With optB88-vdW, we obtain for PbGe3S4 (space group Pm) an atomic volume of 23.9 Å3/atom.
Calculations on ZrTi4N5 (space group Immm) (+1% (001) biaxial strain) with r2SCAN yield an atomic volume of 10.2 Å3/atom.
Calculations on W3SnS8 (space group Imm2) with rev-vdW-DF2 yield an atomic volume of 19.4 Å3/atom.
Calculations on PdPtGe (space group Pm) (+0.8% biaxial strain in the (010) plane) with PBE yield an atomic volume of 15.6 Å3/atom.
Calculations on cubic perovskite BaZrO3 (P = 8 GPa, relaxed from Amm2) with PBEsol yield an atomic volume of 14.1 Å3/atom. Measurements on BaZrO3 (Pm-3m) at ambient pressure find a volume of 14.73 Å³/atom (diffraction).
Calculations on CdZn3O4 (space group Amm2) with PBEsol yield an atomic volume of 13.5 Å3/atom.
With PET-MAD-S 1.6+D3(BJ) (machine-learned potential), we obtain for ZrSnS4 (space group P2/m) (under an applied pressure of 0.5 GPa) an atomic volume of 22.6 Å3/atom.
With PET-OMat-S (machine-learned potential), we obtain for Co5PdGe2Si (space group Amm2) (under an applied pressure of 3 GPa) an atomic volume of 12.2 Å3/atom.
With LAK, we obtain for ScInN2 (space group P4/mmm) an atomic volume of 12.4 Å3/atom.
Calculations on AsRuO3 (space group R3m) with PET-MAD-S 1.6 (machine-learned potential) yield an atomic volume of 13.4 Å3/atom.
Calculations on Y4MgZnSe8 (space group F-43m) (under an applied pressure of 2 GPa) with PBE yield an atomic volume of 27.0 Å3/atom.
Calculations on In4PAs3 (space group Cmm2) (+2.4% (100) biaxial strain) with GFN1-xTB (tight binding) yield an atomic volume of 28.3 Å3/atom.
Calculations on Sn2Si3Ge5 (space group C2) (-2% strain applied along the [100] axis) with PET-OMat-S (machine-learned potential) yield an atomic volume of 24.5 Å3/atom.
Calculations on Sr2TiRuO6 (space group I4/m) with PBEsol yield an atomic volume of 11.8 Å3/atom.
With LDA, we obtain for PtS2 (space group P-3m1) (-1% (0001) biaxial strain) an atomic volume of 16.4 Å3/atom. When unstrained PtS2 (P-3m1) is measured, the volume is 18.26 Å³/atom (diffraction).
With AM05, we obtain for FeCo3 (space group Pm-3m) an atomic volume of 10.6 Å3/atom.